Compound  Space group  Case  experimental value  Theory  Remark  Result
Y₄BiAsO₄  Cmmm, #65  -  -  PBEsol  -  volume 19 Å³ per atom
PrIrPt  Imma  -1% uniaxial strain along [100]  -  MACE-MPA-0 (machine-learned potential)  -  volume 20 Å³ per atom
BaLa₂Hg₃  P4/mmm, #123  in the unit cell of CaLa₂Hg₃  -  HSEsol  -  density of states within about 0.2 eV of the Fermi level 0.744 states/eV per atom
ZnTe  P6422  +1.5% uniaxial strain along [0001]  unstrained ZnTe (F-43m): volume = 28.08 Å³/atom (diffraction)  r2SCAN  -  volume 26 Å³ per atom
CaZn₇O₈  P3m1, #156  +0.75% biaxial strain parallel to (101̄0)  -  r2SCAN  -  energy relative to the unstrained cell 0.684 meV/atom; mean in-plane stress, positive in tension 1.182 GPa
Nb₂RuMo  Pmmm, #47  -  -  PBEsol  -  transverse speed of sound in a polycrystal 3.066 km/s; elastic Debye temperature 407.8 K
B2AsSb  P-4m2  -1.5% uniaxial strain along [001]  -  DD-r²SCANH  -  calculated smallest direct gap 1.326 eV
half-Heusler TaPtGa  -  -2% strain applied along the [110] axis  -  PET-OMAD-S (machine-learned potential)  -  energy relative to the unstrained cell 4.197 meV/atom; uniaxial stress, positive in tension -3.683 GPa
MgYPt₂Al₂  P3̄m1, #164  -  -  PBEsol  -  volume 18 Å³ per atom
MnAlSn  I4mm, #107  -  -  PBEsol  -  volume 15 Å³ per atom
orthorhombic CuGeO₃  -  +0.5% biaxial strain parallel to (001)  unstrained CuGeO3 (Pmma): optical gap = 3.5 eV (roughly, at an unstated temperature, from the absorption edge)  r²SCAN+D3(BJ)  not the ground state  calculated band gap 1.0 eV
infinite-layer SrCuO2  P4/mmm  -  -  PBEsol  -  lowest optical phonon at the zone centre (negative if imaginary) 147.5 cm⁻¹
chalcopyrite AgGaS₂  -  -  volume = 21.15 Å³/atom (diffraction)  HSE06  -  volume 22 Å³ per atom
CuNb₂S₅O  P1, #1  +4.5% strain applied along the [010] axis  -  r2SCAN  -  density of states within about 0.2 eV of the Fermi level 0.303 states/eV per atom; energy relative to the unstrained cell 6.793 meV/atom; uniaxial stress, positive in tension 2.243 GPa
V4Co4SiGe3  P-43m  at 8 GPa  -  AK13  -  calculated band gap 0.8 eV
ScTlSnBr₆  P312, #149  -1.5% strain applied along the [11̄00] axis  -  HSE06  -  calculated smallest direct gap 3.640 eV